PET-OMat-S+D3(BJ) (machine-learned potential) run on LiCuGa2Se2S2 (space group C2), biaxial ε∥ = +1.2%, (010) plane finished: strain energy = 1.143 meV atom⁻¹, average of the two in-plane principal stresses (tension taken as positive) = 0.762 GPa
mTASK run on Mg2SnSiP4 (space group I-4) finished: orientationally averaged effective hole mass (harmonic average) = 0.511 mₑ
DFT (PBEsol) run on MnBeZn2O4 (space group I-42m), on the lattice of MgBeZn2O4 finished: magnetic moment = 0.6 Bohr magnetons per atom
DFT (r2SCAN) run on cobalt digermanide (space group Fm-3m) finished: formation enthalpy = 0.0 eV atom⁻¹
DFT (r2SCAN) run on BaPbWO6 (space group P312) (remark: without LO-TO splitting) finished: ω_max(Γ) = 765 cm^-1
PET-MAD-S 1.6 (machine-learned potential) run on In4SnS3 (space group I4/mmm) finished: elastic stiffness constant C44 = 5.93 GPa, Poisson's ratio (Hill) = 0.364, longitudinal sound speed in the polycrystalline material = 3.671 km s⁻¹, transverse acoustic velocity vT in polycrystalline form = 1.697 km s⁻¹, Debye temperature derived from elastic moduli = 198.5 K
GLLB-SC run on ordered In0.25Al0.75N (space group P3m1), biaxial ε∥ = +2.4%, (0001) plane finished: theoretical smallest direct gap = 2.845 eV
hybrid DFT (HSE06) run on ZrVCo (space group Imma) (remark: doubtful: it relaxed to a cell whose proportions differ from the given one's by over 8%) finished: volume = 15 Å3/atom
DFT (r2SCAN) run on calcium peroxide (space group Pna21) finished: unit-cell parameter a = 7.036 angstrom, unit-cell parameter b = 3.581 angstrom, lattice parameter c = 5.907 angstrom, theoretical density = 3.217 g/cm3, average nearest-neighbor distance = 1.783 angstrom; vs measured: a = 7.103, b = 3.594, c = 5.926 Å (synchrotron powder X-ray diffraction, on the paper's own axes); CaO2 (I4/mmm): density 3.23 g/cm³
HLE16 run on CaSnS2 (space group P4/mmm) finished: theoretical smallest direct gap = 0.590 eV
rev-vdW-DF2 run on Mg2BC2 (space group I4/mmm) finished: volume = 11 Å3/atom
DFT (r2SCAN) run on Ru2CoAl3 (space group P-3m1) finished: DOS within ~0.2 eV of EF = 0.630 states/eV per atom, Drude plasma energy ħω_p averaged over directions = 5.737 eV, free-carrier plasma energy in the ab plane = 5.840 eV, ħω_p,c = 5.525 eV, bulk resistivity × MFP, directional mean = 9.253 10⁻¹⁶ Ω m², resistivity–mean free path product in the basal plane = 9.373 10⁻¹⁶ Ω m²
DFT (PBEsol) run on HfZr2GeO8 (space group P2/m) finished: lowest ω_opt(Γ) (< 0 if imaginary) = 93.01 cm^-1
PET-OMAD-S (machine-learned potential) run on LiZrRuAs (space group F-43m) finished: longitudinal sound speed in the polycrystalline material = 5.293 km s⁻¹, transverse acoustic velocity vT in polycrystalline form = 2.649 km s⁻¹, Debye temperature derived from elastic moduli = 361.0 K
HSE06+D3(BJ) run on cadmium thioaluminate (space group R-3m) finished: formation enthalpy = -1.1 eV atom⁻¹
DFT (r2SCAN) run on Ta3W (space group P2/m) finished: DOS within ~0.2 eV of EF = 0.959 states/eV per atom, average Fermi velocity = 4.983 10⁵ m/s, Drude plasma energy ħω_p averaged over directions = 7.370 eV, bulk resistivity × MFP, directional mean = 5.894 10⁻¹⁶ Ω m²
rev-vdW-DF2 run on La2Rh (space group P-3m1) (remark: without LO-TO splitting) finished: ω_max(Γ) = 138 cm^-1
DFT (r2SCAN) run on weberite-type La3TaO7, -3% [010] uniaxial strain finished: theoretical bandgap energy = 3.9 eV; vs measured: unstrained La3TaO7 (orthorhombic weberite, Cmcm): band gap 4.6 eV
DFT (PBEsol) run on Sr2CaCu (space group P4mm), in the unit cell of Sr2CaAu finished: phonon-induced electrical resistivity parallel to the basal plane at 300 K = 28.88 uOhm cm, 300 K lattice-scattering resistivity along c = 21.76 uOhm cm, λ = 0.277, electron MFP at 300 K = 8.922 nm
HISS run on FeSi2 (space group P4/mmm), -0.8% biaxial strain in the (001) plane finished: DOS within ~0.2 eV of EF = 0.215 states/eV per atom, average Fermi velocity = 3.646 10⁵ m/s, strain energy = 2.404 meV atom⁻¹, average of the two in-plane principal stresses (tension taken as positive) = -4.176 GPa
PBEsol+DMFT run on ZrTiSi (space group Ima2) finished: long-time d-shell moment in the paramagnet (maximum over sites) = 0.114 Bohr magnetons, largest unscreened (instantaneous) d-shell local moment = 1.633 Bohr magnetons, ratio of the quasiparticle effective mass to the band mass = 1.102
r2SCAN+D3(BJ) run on O (space group Cmcm) finished: lowest ω_opt(Γ) (< 0 if imaginary) = 99.71 cm^-1
sX-LDA run on GaCl2Br (space group C2/m) finished: theoretical bandgap energy = 4.6 eV
DFT (PBEsol) run on Zr2RuPd (space group Fm-3m) finished: formation enthalpy = -0.6 eV atom⁻¹